At the LDA level, the orthorhombic PbF2(010) surface (thickness t = 3.9 Å) shows an ionization energy of 7.12 eV.
According to GGA-PBE, the (11-20) surface of GeSi3C3Sn (space group R3m) (6.7 Å film) has an ionization energy of 4.43 eV.
At the LDA level, the (111) surface of C (space group Fd-3m) (18.6 Å film, hydrogen-capped) shows an ionization energy of 3.71 eV.
At the GGA-PBEsol level, the diamond cubic Si(110) surface (space group No. 227) (3.8-Å-thick slab passivated with hydrogen) shows an ionization energy of 5.08 eV.
According to HSE06@PBE, a sheet of CdCl2 (space group R-3m) (3 layers) has an ionization energy of 8.94 eV.
According to HSE06@PBE, the Au2 K1 Li1 S2(010) surface (space group No. 38) (thickness t = 11.7 Å) (remark: doubtful: the cells may differ in a second way, such as a distortion that only some of them made, so their differences needn't come from the stated change) has an ionization energy of 5.16 eV.
At the LDA level, the scheelite ThGeO4(001) surface (thickness t = 14.3 Å) shows an ionization energy of 7.07 eV.
According to GGA-PBE, a neutral sulfur vacancy defect (Vac_S) in a sheet of Mo1 S1 Se1 (supercell of 36 atoms) (remark: doubtful) has an ionization energy of 5.04 eV.
According to GGA-PBEsol, a (0001) slab of Al2 O3 (thickness ~11 Å, Y replacing the outermost Al atoms) has an ionization energy of 1.76 eV.
According to PBE+D3(BJ), an ultrathin sheet of epsilon-GaSe (3 ML) has an ionization energy of 5.28 eV. In experiments on GaSe (P-6m2), the ionisation energy is 5.4 eV (ultraviolet photoemission in ultrahigh vacuum).
According to PBEsol+D3, an ultrathin sheet of brucite MgH2O2 (2 ML) has an ionization energy of 4.43 eV.
According to GGA-PBEsol, the vacancy-ordered double perovskite Cs2HfCl6(111) surface (thickness t = 11.9 Å) has an ionization energy of 6.83 eV.